Hf5Pd9P7 (Amm2): theory against experiment

Volume: calculated: r2SCAN meta-GGA 15.53 Å³/atom | lab: 15.42 Å³/atom (diffraction)